DFT results

Crystal  Symmetry  Case  Functional  Remark  Result  lab value
SnOS  P2_13, no. 198  -  DFT (LDA)  -  atomic volume 15 Å3/atom  -
Sb2S  P4/nmm, no. 129  -  PBE+D3(BJ)  -  theoretical E_gap 0.0 eV  -
SC16 GaAs  Pa-3, no. 205  -  PET-OMat-S (machine-learned potential)  -  minimum optical phonon frequency ω_min at the Γ point (imaginary modes negative) 61.92 cm^-1  -
gamma-CuBr  F-43m, no. 216  -  PBE+U  -  theoretical minimum direct band gap 1.806 eV  band gap = 2.94 eV (cubic, 293 K)
TiSi  Cmmm  +2% biaxial strain in the (001) plane  DFT-PBE  without LO-TO splitting  highest-frequency Γ mode without LO–TO splitting 347 cm^-1  -
TiO2  P3_221, no. 154  -  MACE-MPA-0+D3(BJ) (machine-learned potential)  -  atomic volume 19 Å3/atom  TiO2 (P42/mnm): volume = 10.41 Å³/atom (diffraction)
HfNbCN  R3m, no. 160  uniaxially strained by -0.5% along [0001]  DFT-PBE  -  density of states within about 0.2 eV of the Fermi energy 0.339 states/eV per atom; Fermi velocity averaged over the Fermi surface 6.542 10⁵ m/s; E_strain 0.333 meV per atom; uniaxial stress (+ tensile, − compressive) -1.756 GPa  -
Ag3Cu3In2  Pmm2, no. 25  -  DFT-PBEsol  -  density of states within about 0.2 eV of the Fermi energy 0.298 states/eV per atom  -
CoPt3SiGe3  Pm, no. 6  -  MACE-MPA-0 (machine-learned potential)  -  bulk modulus B0 160 GPa  -
SnPbSi14  P-42m, no. 111  -  hybrid DFT (HSE06)  -  theoretical E_gap 0.4 eV  -
SnGe2Sb2Se6  R3m, no. 160  -  optB88-vdW  -  E_f -0.3 eV atom⁻¹  -
ScV2N2Br  P-6m2, no. 187  +4.5% uniaxial deformation along [1-100], cell otherwise fixed  PET-OMat-S (machine-learned potential)  -  E_strain 17.84 meV per atom; uniaxial stress (+ tensile, − compressive) 8.829 GPa  -
CoNiCu2  P3m1, no. 156  -  DFT-PBE  -  E_f 0.1 eV atom⁻¹  -
MnFePt  P3m1, no. 156  -  DFT (LDA)  not the ground state  total magnetic moment per atom 1.9 μ_B/atom  -
h-BN  P63/mmc  -1% uniaxial strain along [11-20]  HSE06@PBE  -  theoretical minimum direct band gap 4.896 eV  BN (hexagonal (layered), P63/mmc): smallest direct gap = 6.42 eV (film, 300 K, photocurrent excitation spectroscopy)
Ga2SeTe2  R-3m, no. 166  -  vdW-DF-cx  -  E_f -0.3 eV atom⁻¹  -
SnGe3Se2Te2  Pm, no. 6  under biaxial strain of -1.5% in the (001) plane  rev-vdW-DF2  -  maximum distance from Sn to its first-shell neighbors 2.826 angstrom; out-of-plane strain ε⊥ for the (001) orientation 0.875 %  -
Sn2Si4C5Ge  Pm, no. 6  uniaxially strained by +1% along [100]  DFT-PBE  -  atomic volume 14 Å3/atom  -
cubic PbTiO3  Pm-3m, no. 221  -  DFT (LDA)  doubtful  CBM effective mass 0.64 mₑ  -
ordered Ta0.5Nb0.5N  P-6m2, no. 187  -  PET-OMat-S (machine-learned potential)  -  E_f -0.9 eV atom⁻¹  -
zinc blende InP  -  +2% biaxial strain in (001), no Poisson relaxation  PBEsol+SOC  doubtful: the gap is so narrow that the bands may be crossed or inverted  theoretical E_gap 0.1 eV  unstrained InP (zincblende, F-43m): band gap = 1.34 eV (300 K)
Sr2ZrTiO6  Pmm2, no. 25  under 2 GPa  WC  doubtful  hole eff. mass (directional harmonic avg.) 1.317 mₑ  -
GeSiO4  P21  -  DFT-PBE  -  atomic volume 15 Å3/atom  -
InGaO3  R32, no. 155  under biaxial strain of -2% in the (0001) plane  DFT-PBEsol  -  lattice parameter a 5.178 angstrom; unit cell dimension c 14.19 angstrom; mass density 7.033 g/cm^3; average nearest-neighbour interatomic distance 2.015 angstrom; shortest center-to-vertex distance in the In coordination polyhedron 2.072 angstrom; maximum distance from In to its first-shell neighbors 2.253 angstrom  -
InSe  -  sheet, +1.5% biaxial strain in its plane  HSE06@PBE  -  electron affinity 4.6 eV  -
CdCl2-type CoCl2  -  uniaxially strained by +1.6% along [11-20]  r2SCAN+rVV10  -  maximum site-projected spin moment 2.616 Bohr magnetons  unstrained CoCl2 (rhombohedral, R-3m): ordered moment = 3.1 μB (for Co, neutron diffraction)
bixbyite In2O3  Ia-3  -  DFT-PBE  -  E_f -1.5 eV atom⁻¹  formation enthalpy = -926 kJ/mol (C-M2O3 type, 298 K)
TiNb2N3  P-3m1, no. 164  lattice fixed to that of HfNb2N3  DFT-PBE  -  density of states within about 0.2 eV of the Fermi energy 0.504 states/eV per atom  -
ZrS2  P4_2/nmc, no. 137  -  GFN1-xTB (tight binding)  -  theoretical E_gap 0.7 eV  ZrS2 (1T, P-3m1): band gap = 1.68 eV
hcp Re  -  -  SevenNet-l3i5 (machine-learned potential)  -  atomic volume 15 Å3/atom  volume = 14.71 Å³/atom (diffraction)
ordered CdSe0.25Te0.75  Cm, no. 8  -  AM05  -  atomic volume 33 Å3/atom  -
Ca2SrP2O8  R-3m, no. 166  uniaxially strained by +2.4% along [0001]  DFT (r2SCAN)  -  CBM effective mass 1.55 mₑ  -